- diopside (calcium magnesium metasilicate) (C2/c, No. 15): AM05 cell parameter a 9.817 Å, lattice constant b 8.944 Å, cell length c 5.291 Å, ∠(a, c) 106.44 degrees [experiment: a = 9.743, b = 8.923, c = 5.251 Å (on the paper's own axes)]